DFT results

Task: estimate the r2SCAN result for AgPd2Ti2(100) (P4/mbm, #127) (7.4 Å film).
Answer: surface energy per unit area 1.99 J m-2

Experimentally, PtSi (Pnma) has a work function of 5.4 eV (approximate mid-value of reported values).
Q: What does MS-PBEl give for the (101) surface of PtSi (I4/mcm) (8.0 Å film)?
A: The WF is 4.67 eV.

Q: What does r2SCAN give for SnLa8Sb3Te4 (R-3m, #166)?
A: The DOS within ~0.4 eV of EF is 0.407 states/eV per atom.

Q: What does HSE06 give for Mn2BaGe2(101) (I4/mmm, #139) (3.8 Å film)?
A: The computed energy gap is 0.00 eV.

Q: What does DD-RSH-CAM give for TiAg2K2S4 (C222, #21)?
A: The computed max. energy gap near EF is 3.369 eV and the computed ε(lowest unoccupied) − ε(highest occupied) is 3.369 eV.

Q: What does PBEsol give for Zn20Fe2Ti (Fd-3m, #227)?
A: The atomic volume is 13.7 Å³/atom.

Q: What does LDA+U give for Cu at the Al position (Cu(Al)) in magnesium aluminate spinel (1 in 16)?
A: The total spin moment per cell is 2 Bohr magnetons and the maximum site-projected spin moment is 0.894 Bohr magnetons.

Q: What does r2SCAN give for Hf2N2O (C2/m, #12)?
A: The ΔHf is -2.51 eV atom⁻¹.

Task: estimate the MS-B86bl result for Na2RbCs3As2(11-20) (P3m1, #156) (10.8 Å film).
Answer: E_vac − E_VBM 2.18 eV

Task: estimate the PBEsol result for a neutral Ga-site vacancy (V(Ga)) (5-fold site) in Ga5Cu6Sc3 (C2/m, #12) (28-atom cell).
Answer: DOS within ~0.4 eV of EF 0.517 states/eV per atom

Task: estimate the LDA result for the (001) surface of lead sesquioxide (Pb2O3) (P21/c, #14) (7.2 Å film).
Answer: E_vac − E_VBM 5.87 eV

Task: estimate the mBEEF result for In2NiY(001) (Cmcm, #63) (10.9 Å film).
Answer: WF 4.24 eV

Task: estimate the PET-OMAD-S (machine-learned potential) result for InCdTlBr6 (P312, #149).
Answer: ΔHf -0.95 eV atom⁻¹

Task: estimate the HSE06 result for a neutral Zn-site vacancy (V(Zn)) in GaCr3Zn2Se8 (R-3m, #166) (28-atom cell, from the pure elements) (remark: not the ground state; doubtful: it includes the strain energy of another functional's geometry).
Answer: formation energy E_f 3.08 eV

Task: estimate the HSE06 result for BiOsSe(010) (P21/c, #14) (12.8 Å film).
Answer: computed energy gap 0.40 eV

Task: estimate the PET-OMAD-S (machine-learned potential) result for ordered Hg0.5Zn0.5O(110) (I-42d, #122) (5.3 Å film).
Answer: surface energy per unit area 0.50 J m-2

Q: What does N12 give for the (110) surface of Hf5Te4 (I4/m) (7.5 Å film) (remark: doubtful: it includes the strain energy of another functional's geometry)?
A: The surface energy per unit area is 0.54 J m-2.

Task: estimate the vdW-DF2 result for Fe at the Rh position (Fe(Rh)) in Rh3BaB2 (P6/mmm, #191) (1 in 18) (remark: doubtful: it includes the strain energy of another functional's geometry).
Answer: ΔE_sub 1.14 eV

Task: estimate the PBEsol result for a neutral Na-site vacancy (V(Na)) (site 3 of 3) in sodium sulfite (Na2SO3) (P-3, #147) (36-atom cell, from the pure elements).
Answer: formation energy E_f 3.61 eV

Q: What does SevenNet-0 (machine-learned potential) give for InY2P (R-3m, #166) (remark: without LO-TO splitting)?
A: The highest-frequency Γ mode without LO–TO splitting is 282 1/cm.

Q: What does GAM give for a 2D form of HgPb2O2Cl2 (C2/m, #12) (1 layer)?
A: The E_vac − E_VBM is 5.99 eV.

Q: What does r2SCAN give for Al2CuNi(110) (Fm-3m, #225) (8.2 Å film)?
A: The surface energy per unit area is 1.45 J m-2.

Q: What does PBEsol give for InAl3PAsSb2 (Amm2, #38)?
A: The atomic volume is 26.5 Å³/atom.

Task: estimate the r2SCAN result for InCuAgPd2(11-20) (R3m, #160) (4.3 Å film).
Answer: average nearest-neighbour interatomic distance 2.620 Å, slab thickness d between the centres of the outermost atoms 3.814 Å and minimum distance between any two atoms 2.376 Å

Q: What does PET-MAD-S 1.6 (machine-learned potential) give for a neutral Mg-site vacancy (V(Mg)) in ordered MgGa4.5Al0.5 (P4/mmm, #123) (24-atom cell, from the pure elements)?
A: The formation energy E_f is 0.56 eV.

Task: estimate the PBEsol result for a (11-20)-oriented film of ruthenium monoboride (RuB) (about 7 Å thick, with Fe for the outermost Ru).
Answer: magnetization M 0.36 μB/atom

Q: What does SG4 give for a (001)-oriented film of strontium nitride fluoride (Sr2NF) (about 13 Å thick, with H for the outermost F)?
A: The CBM depth below vacuum is 1.10 eV.

Q: What does HSE06 give for a neutral Cu vacancy (site 3 of 3) in Mg2Cu5Ga4 (Fmmm) (33-atom cell, from the pure elements) (remark: doubtful: it includes the strain energy of another functional's geometry)?
A: The formation energy E_f is 0.63 eV.

Task: estimate the HSE06 result for Mg2CaP2O8(10-11) (P-3, #147) (7.7 Å film).
Answer: computed direct band gap 6.129 eV

Task: estimate the PBEsol result for MoCa3O6 (R-3, #148).
Answer: computed max. energy gap near EF 2.674 eV and computed ε(lowest unoccupied) − ε(highest occupied) 2.674 eV

Task: estimate the r²SCAN+D3(BJ) result for a sheet of ZrTe2 (P63mc) (1 layer).
Answer: WF 4.92 eV

Experiment gives SnPdZr (F-43m) a volume of 21.05 Å³/atom (diffraction).
Q: What does PBEsol give for SnPdZr (Pnma, #62)?
A: The atomic volume is 19.2 Å³/atom.